DFT results

PBE+U predicts that Lu2Cr2O7 (I41/amd) has an a of 7.007 angstrom and a lattice parameter c of 9.930 angstrom.
DFT-LDA gives ZnAl2O4 spinel (-1.2% biaxial strain in the (001) plane) (remark: doubtful) a hole eff. mass (directional harmonic avg.) of 0.913 m_0.
PBE+U gives the europium platinum germanide EuPtGe2 (Immm) an E_form of -0.73 eV per atom.
PET-OMat-S (machine-learned potential) gives the hafnium niobium nitride HfNb3N4 (Imm2) a G_VRH of 159.8 GPa, a Young's modulus E in the Hill approximation of 408.2 GPa, a VRH Poisson's ratio of 0.277, a longitudinal sound speed in the polycrystalline material of 7.350 km s⁻¹, a transverse sound velocity vt of the polycrystalline aggregate of 4.080 km s⁻¹ and a Debye temperature (elastic) of 606.6 K.
PET-MAD-S 1.6 (machine-learned potential) gives B2 RuAl (Pm-3m) (-0.5% biaxial strain in the (111) plane) (remark: without LO-TO splitting) a top zone-centre optical mode of 329 1/cm.
DFT-LDA predicts that BaAl2HfO6 (R32) (remark: without LO-TO splitting) has a top zone-centre optical mode of 770 1/cm.
DFT (PBEsol) predicts that BaAl2B2O7 (R32) (-1.5% biaxial strain in the (0001) plane) has an a of 4.941 angstrom, a lattice parameter c of 24.95 angstrom, a mass per unit volume of 3.068 g/cm3, an average nearest-neighbour interatomic distance of 1.560 angstrom, a shortest center-to-vertex distance in the O coordination polyhedron of 1.372 angstrom and a maximum first-shell O–neighbour separation r_max of 1.685 angstrom. Experimentally, unstrained BaAl2B2O7 (R32) has a = 5.001, c = 24.387 Å (single crystal).
DFT (PBEsol) gives the tantalum arsenide TaAs2 (P6222) an average DOS within approximately ±0.2 eV of the Fermi level of 0.534 states/eV per atom.
DFT (PBEsol) predicts that 2H-BaMnO3 (P63/mmc) (-1% biaxial strain in the (10-10) plane) (remark: not the ground state) has a magnetic moment of 0.60 μ_B/atom.
r2SCAN meta-GGA gives HfGeSi2O8 (I-4m2) a computed band gap of 1.84 eV.
PET-OMAD-S (machine-learned potential) predicts that PtGe2 (Pnnm) has an average volume per atom of 17.4 Å³/atom. Experiment gives it a volume of 17.39 Å³/atom (diffraction).
HSE06@PBE gives ordered In0.5Al0.5N (P3m1) (+2% biaxial strain in the (11-20) plane) a computed band gap of 1.76 eV. Experimentally, In0.5Al0.5N (alloy, wurtzite, P63mc) has an optical gap of 2.56 eV (film, sputtered on sapphire, degenerate n-type 10^20-10^21 cm-3, Burstein-Moss shifted).
r2SCAN meta-GGA predicts that the cesium rubidium oxide CsRbO (F-43m) (-1.5% biaxial strain in the (001) plane) (remark: doubtful) has a hole eff. mass (directional harmonic avg.) of 2.530 m_0.
HSE03 gives Mg4As2O9 (P-3) (at 8 GPa) a computed band gap of 3.08 eV.
DFT (PBE) predicts that the titanium tin sulfide TiSnS4 (Imma) (at 2 GPa) has a computed band gap of 0.00 eV.
PET-OMat-S (machine-learned potential) gives CsYMg8 (C2/m) a G_VRH of 10.92 GPa and a Young's modulus E in the Hill approximation of 27.57 GPa.
DFT (PBE) gives SiCO4 (C2221) (at 10 GPa) an a of 6.084 angstrom, a b-axis lattice constant of 6.092 angstrom, a lattice parameter c of 5.971 angstrom, a mass per unit volume of 3.124 g/cm3, an average nearest-neighbour interatomic distance of 1.426 angstrom and a shortest center-to-vertex distance in the C coordination polyhedron of 1.383 angstrom.
DFT (PBE) predicts that the rubidium carbide RbC8 (P6/mmm) (+3% biaxial strain in the (0001) plane) (remark: doubtful) has a strain component in the direction normal to (0001) of -2.854 %.
r2SCAN meta-GGA gives ScBN2 (Cm) (remark: doubtful: it includes the strain energy of another functional's geometry) an E_form of -1.28 eV per atom.
DFT (PBEsol) gives the barium yttrium niobium oxide Ba2YNbO6 (Fm-3m) (-2% biaxial strain in the (111) plane) an average volume per atom of 14.5 Å³/atom. As measured, unstrained Ba2YNbO6 (Fm-3m) has a volume of 14.99 Å³/atom (diffraction).
r2SCAN meta-GGA gives GaBP2 (P-4m2) (-3% biaxial strain in the (001) plane) a computed minimum direct band gap of 1.006 eV.
DFT (PBEsol) predicts that NiAs-type MnSb (P63/mmc) (no spin) (remark: doubtful: it includes the strain energy of another functional's geometry) has an E − EFM (FM-initialized reference) of 311.1 meV per Mn atom.
PBE0 gives α-quartz GeO2 a computed band gap of 6.12 eV. As measured, GeO2 (P3221) has a band gap of 6.6 eV (hexagonal, quartz type).
revPBE predicts that MnFeCo2 (Cmm2) has a magnetic moment of 1.93 μ_B/atom.